{"formula": "YAl₃O₆", "sg": "C2/m, no. 12", "xc": "MACE-MPA-0 (machine-learned potential)", "bulk modulus B0 [GPa]": 138}
{"formula": "Fe₂PtNi₉", "sg": "P4/mmm, no. 123", "xc": "MACE-MPA-0 (machine-learned potential)", "bulk modulus B0 [GPa]": 212}
{"formula": "TaWCo4", "sg": "F-43m", "xc": "PET-OMat-S (machine-learned potential)", "bulk modulus B0 [GPa]": 232}
{"formula": "BaSrSbCl", "sg": "P4/mmm", "case": "on the lattice of BaSrAsCl", "xc": "GGA-PBEsol", "bulk modulus B0 [GPa]": 49}
{"formula": "magnesium bromide", "sg": "R-3m, no. 166", "case": "fixed MgCl₂ cell", "xc": "LDA", "bulk modulus B0 [GPa]": 73}
{"formula": "ScInN2", "sg": "R-3m", "xc": "GGA-PBEsol", "bulk modulus B0 [GPa]": 196}
{"formula": "ordered Mg₀.₇₅Zn₀.₂₅O", "sg": "P4/mmm, no. 123", "xc": "PET-OMat-S+D3(BJ) (machine-learned potential)", "bulk modulus B0 [GPa]": 168}
{"formula": "Ag2GeO3", "sg": "Cmc21", "xc": "SevenNet-l3i5 (machine-learned potential)", "bulk modulus B0 [GPa]": 56}
{"formula": "α-chromium", "xc": "GGA-PBE", "remark": "doubtful", "bulk modulus B0 [GPa]": 260, "expt.": "bulk modulus = 160.1 GPa (293 K)"}
{"formula": "MgZn₂PAs", "sg": "P3m1, no. 156", "xc": "PET-MAD-S 1.6 (machine-learned potential)", "bulk modulus B0 [GPa]": 72}
{"formula": "graphite (carbon)", "sg": "P6₃/mmc, no. 194", "xc": "GFN1-xTB (tight binding)", "bulk modulus B0 [GPa]": 181, "expt.": "bulk modulus = 33.8 GPa (graphite, 298 K, X-ray compression)"}
{"formula": "AgCuAl", "sg": "P3m1", "xc": "EAM (force field)", "bulk modulus B0 [GPa]": 120}
{"formula": "TiSiC₂", "sg": "P3m1, no. 156", "xc": "PET-MAD-S 1.6 (machine-learned potential)", "bulk modulus B0 [GPa]": 183}
{"formula": "Ba2ScTaO6", "sg": "P4/mmm", "xc": "PET-OMat-S (machine-learned potential)", "bulk modulus B0 [GPa]": 141}
{"formula": "In₂YAlN₄", "sg": "Pm, no. 6", "xc": "GGA-PBEsol", "bulk modulus B0 [GPa]": 139}
{"formula": "CaAl2Si2-type BaCd₂As₂", "xc": "GGA-PBE", "bulk modulus B0 [GPa]": 45}
{"formula": "wurtzite aluminum antimonide", "sg": "P6₃mc, no. 186", "xc": "GGA-PBE", "bulk modulus B0 [GPa]": 49, "expt.": "AlSb (4-coordinated, F-43m): bulk modulus = 57.3 GPa"}
{"formula": "ordered TlTa₀.₅Nb₀.₅O₃", "sg": "P4/mmm, no. 123", "xc": "GGA-PBEsol", "bulk modulus B0 [GPa]": 198}
{"formula": "HgAg₃", "sg": "Pm-3m, no. 221", "xc": "CHGNet 0.3.0 (machine-learned potential)", "bulk modulus B0 [GPa]": 65}
{"formula": "niobium", "sg": "Im-3m, no. 229", "xc": "LAK", "bulk modulus B0 [GPa]": 162, "expt.": "bulk modulus = 170 GPa"}
{"formula": "ordered Cd₀.₂₅Hg₀.₂₅Zn₀.₅S", "sg": "Cm, no. 8", "xc": "Stillinger-Weber (force field)", "bulk modulus B0 [GPa]": 83}
{"formula": "Hf3CrN4", "sg": "Pm-3m", "xc": "MACE-MPA-0 (machine-learned potential)", "bulk modulus B0 [GPa]": 243}
{"formula": "Ti₃Pd", "sg": "Pm-3m, no. 221", "xc": "GGA-PBE", "bulk modulus B0 [GPa]": 131}
{"formula": "Ba₃Hf₂SnO₉", "sg": "P4/mmm, no. 123", "xc": "MACE-MPA-0 (machine-learned potential)", "bulk modulus B0 [GPa]": 149}